| formula | space group | system | functional | computed smallest direct gap [eV] | lab value |
|---|---|---|---|---|---|
| hexagonal BeKP | P-6m2 | - | HSE06 | 2.087 | - |
| tetragonal AgCsI2 | P4/nmm | - | TASK | 3.089 | - |
| trigonal Zn2HgTe3 | P3m1 | +2.4% shear strain between [1-100] and [11-20] | PBEsol | 0.183 | - |
| cubic boron phosphide | - | - | PBEsol+D3(BJ) | 3.412 | BP (F-43m): smallest direct gap 4.25 eV (film, photo- and electroreflectance) |